Computed values

formula, symmetry, case, measured, functional, atomic volume [Å3/atom]
zinc-blende ZnTe, -, -, volume = 28.22 Å³/atom (diffraction), DFT-PBE, 29.5
body-centered cubic Ni, -, -, "Ni (Fm-3m): volume = 10.94 Å³/atom (293 K, diffraction)", DFT-PBE, 10.9
γ-P₃N₅, No. 44, -, volume = 9.25 Å³/atom (diffraction), DFT (LDA), 9.1
cubic SrF2, Fm-3m, -0.75% biaxial strain in the (001) plane, unstrained SrF2 (Fm-3m): volume = 15.54 Å³/atom (diffraction), DFT-PBEsol, 15.8
rhombohedral Ge1 S2 Sb2 Te2, No. 160, -, -, DFT (LDA), 25.0
hexagonal Hg, No. 191, -, Hg (P21/c): volume = 45.13 Å³/atom (diffraction), PBE+D3, 28.4
stishovite (SiO2), P42/mnm, -, volume = 7.79 Å³/atom (diffraction), BKS (force field), 7.6
Rb6ClBr5, C2/m, +0.5% biaxial strain in the (100) plane, -, DFT-PBEsol, 33.4
rhombohedral zirconium tungsten carbide (Zr₂W₂C₃), No. 160, -, -, DFT-r2SCAN, 12.7
Al2PAs, P3m1, -, -, DFT-PBE, 22.2
delafossite ScCuO2, R-3m, at 3 GPa, ScCuO2 (R-3m) at ambient pressure: volume = 12.75 Å³/atom (diffraction), rigid-ion Morse (force field), 12.5
monoclinic ordered YTa₀.₅Nb₀.₅O₄, No. 5, +2.4% biaxial strain in the (010) plane, -, DFT-PBEsol, 12.4
cubic In, No. 221, -, In (I4/mmm): volume = 26.14 Å³/atom (diffraction), SCAN, 27.8
AlCu, R-3m, +1.5% uniaxial strain along [0001], unstrained AlCu (C2/m): volume = 14.03 Å³/atom (diffraction), EAM (force field), 13.1
PtCo5Al2, R-3m, -, -, EAM (force field), 12.3
B20 RuGe, P213, -, -, MACE-MPA-0 (machine-learned potential), 14.6
orthorhombic ordered Hf₀.₅Ti₀.₅C, No. 65, -, -, optB86b-vdW, 11.8
Na2MgZnAs2, P-4m2, -, -, DFT-PBEsol, 21.1
tetragonal potassium calcium zinc fluoride (K₂CaZnF₆), No. 123, -, -, DFT-PBEsol, 15.3
trigonal Mn-Fe compound MnFe₂, No. 164, -, -, DFT-PBE, 10.5
NiAlF5, C2/m, +1.6% biaxial strain in the (001) plane, -, CHGNet 0.3.0 (machine-learned potential), 12.0
HfTaTi2O8, P-4m2, -, -, DFT-PBE, 10.6
tetragonal C1 N1 Nb1 Ta1, No. 123, +1.5% uniaxial strain along [001], -, DFT-r2SCAN, 11.0
Pt8Ge3Si5, Pm, +0.5% biaxial strain in the (001) plane, -, DFT-PBE, 16.0